Simulation summary

orthorhombic NbCuAl (space group Imma, #74) | DFT (r2SCAN) | Voigt–Reuss–Hill shear modulus 106.8 GPa | Hill-averaged Young's modulus 265.0 GPa | Poisson's ratio (Hill) 0.240 | longitudinal wave velocity of the polycrystalline aggregate 6.682 km/s | aggregate shear-wave velocity VS 3.906 km/s | Debye temperature derived from elastic moduli 528.8 K
Mn2Co2Nb2O9 (space group P1) | PBE+U | largest atomic spin magnetic moment 4.570 Bohr magnetons
hexagonal Zr3Ir2RhAl3 (space group P-62m, #189) | DFT-PBEsol (remark: without LO-TO splitting) | highest optical phonon frequency at Γ 335 cm⁻¹
trigonal InSnCrF6 (space group P3, #143) | DD-RSH-CAM | theoretical Eg 5.0 eV
Sr3Ga2As4 (space group C2/c) | DFT-PBEsol | me* 0.30 m0
IrAl2 (space group Fm-3m), +1% uniaxial strain along [111] | DFT (LDA) | electronic density of states near the Fermi level (within about 0.2 eV) 0.408 states/eV per atom | mean magnitude of the group velocity on the Fermi surface 8.610 10⁵ m/s | strain energy 0.680 meV per atom | uniaxial stress (tension positive) 1.349 GPa
HfS2 (space group P-6m2) | B3PW91 | theoretical Eg 1.5 eV; vs expt.: HfS2 (P-3m1): band gap 1.96 eV
CrSBr (space group C2/m) | r²SCAN+rVV10 | volume per atom 22 Å³/atom
trigonal Sr2SnTe3 (space group P-3m1, #164) | MACE-MPA-0 (machine-learned potential) | C44 29.56 GPa | Poisson's ratio (Hill) 0.256 | longitudinal wave velocity of the polycrystalline aggregate 3.533 km/s | aggregate shear-wave velocity VS 2.023 km/s | Debye temperature derived from elastic moduli 201.7 K
FeCo4Ni8 (space group C2/m), at 8 GPa | hybrid DFT (HSE06) | electronic density of states near the Fermi level (within about 0.4 eV) 0.335 states/eV per atom | spin polarisation in the vicinity of the Fermi level -39.86 % | largest atomic spin magnetic moment 3.269 Bohr magnetons
trigonal Ag3In2 (space group P-3m1, #164) | MACE-MPA-0 (machine-learned potential) | Voigt–Reuss–Hill shear modulus 13.00 GPa | Hill-averaged Young's modulus 36.26 GPa | C11 76.97 GPa | C12 53.00 GPa | C13 36.42 GPa | C33 110.2 GPa
tetragonal Sr4Sb2O (space group I4mm, #107) | DFT-PBEsol | C13 26.25 GPa | C33 55.27 GPa | C44 24.69 GPa | Poisson's ratio (Hill) 0.236 | longitudinal wave velocity of the polycrystalline aggregate 4.022 km/s | aggregate shear-wave velocity VS 2.364 km/s
cubic Ag3VTe4 (space group P-43m, #215) | TASK | harmonic mean of the directional hole effective masses 0.519 m0
tetragonal TiIn (space group P4/mmm, #123) | SCAN | electronic density of states near the Fermi level (within about 0.2 eV) 1.125 states/eV per atom | mean magnitude of the group velocity on the Fermi surface 2.899 10⁵ m/s
tetragonal W3MoO12 (space group I4mm, #107) | DFT (r2SCAN) (remark: doubtful: two programs disagree under PBEsol) | 589 nm reflectivity 24.47 % | real refractive index (589 nm) 2.877 | imaginary part of the refractive index at 193 nm 0.920
cubic hafnia | mBJ | theoretical minimum direct energy gap 5.827 eV; vs expt.: HfO2 (monoclinic, P21/c): smallest direct gap 5.61 eV (powder, 300 K, diffuse reflectance)
orthorhombic chromium monoboride | HSE12s | electronic density of states near the Fermi level (within about 0.2 eV) 0.421 states/eV per atom | mean magnitude of the group velocity on the Fermi surface 4.938 10⁵ m/s
Sr3PtAl2InSi2 (space group Amm2) | DFT (LDA) | electronic density of states near the Fermi level (within about 0.2 eV) 0.420 states/eV per atom
Zn2Ge2AsP2Sb (space group P1) | DFT-PBEsol | formation energy from the elements -0.1 eV atom⁻¹
monoclinic Nb2SeS (space group Cm, #8), under biaxial strain of -1% in the (001) plane | AM05 | electronic density of states near the Fermi level (within about 0.4 eV) 0.634 states/eV per atom
orthorhombic C5H5NO3 (space group Pnma, #62) | r²SCAN+D3(BJ) | cell length a 7.186 Å | unit-cell edge length b 6.140 Å | lattice constant c 12.10 Å | calculated density 1.582 g/cc | mean NN distance 1.165 Å | minimum first-shell distance around C 1.082 Å; vs expt.: a = 7.254, b = 6.47, c = 12.273 Å (293 K, diffraction, on the paper's own axes)
orthorhombic rubidium uranate (space group Cmmm, #65) | DFT-PBEsol | aggregate shear-wave velocity VS 2.128 km/s | Debye temperature derived from elastic moduli 246.5 K
tetragonal Ba2Au5Sb2P (space group P-4m2, #115) | hybrid DFT (HSE06) | theoretical Eg 0.0 eV
orthorhombic Nb3Ru5Ir4 (space group Pmmm, #47) | r²SCAN+rVV10 | formation energy from the elements -0.4 eV atom⁻¹
GaIn3AlN5 (space group Imm2) | hybrid DFT (HSE06) | longitudinal wave velocity of the polycrystalline aggregate 6.520 km/s | aggregate shear-wave velocity VS 3.491 km/s | Debye temperature derived from elastic moduli 487.9 K
Pt7Al (space group Fm-3m), +3% uniaxial strain along [111] | r²SCAN+SOC (remark: doubtful: the average over energy may be far from the value at the Fermi level itself, and can even change the other way) | electronic density of states near the Fermi level (within about 0.2 eV) 0.942 states/eV per atom
GaAl4As5 (space group I-4m2), +1% uniaxial strain along [110] | DFT (r2SCAN) | theoretical Eg 1.7 eV
monoclinic Ag2FeSiS4 (space group Pc, #7), all spins aligned parallel | AM05 | electronic density of states near the Fermi level (within about 0.4 eV) 0.345 states/eV per atom | spin polarisation in the vicinity of the Fermi level -95.00 % | largest atomic spin magnetic moment 3.259 Bohr magnetons
monoclinic SnH3BCl5NSi (space group P21/m, #11) | r²SCAN+D3(BJ) | harmonic mean of the directional hole effective masses 3.150 m0
tetragonal LiBSe2 (space group I-42d, #122), uniaxial [001] strain of -1% | DFT-PBEsol | onset energy of strong light absorption (abs. coeff. 10/μm) 3.717 eV | 589 nm reflectivity 23.01 % | real refractive index (589 nm) 2.844 | imaginary part of the refractive index at 589 nm 0.000 | real refractive index (193 nm) 2.263 | imaginary part of the refractive index at 193 nm 2.314
tetragonal zircon BiVO4 (space group I41/amd), -0.8% biaxial strain in the (100) plane | hybrid DFT (HSE06) | volume per atom 14 Å³/atom; vs expt.: unstrained BiVO4 (I41/amd): volume 14.63 Å³/atom (diffraction)
PdNi2 (space group P-3m1) | PBEsol+DMFT | highest long-lived on-site d-electron moment in the paramagnetic (PM) phase 0.485 Bohr magnetons | instantaneous d-shell moment (maximum over sites) 1.051 Bohr magnetons | effective mass enhancement 2.753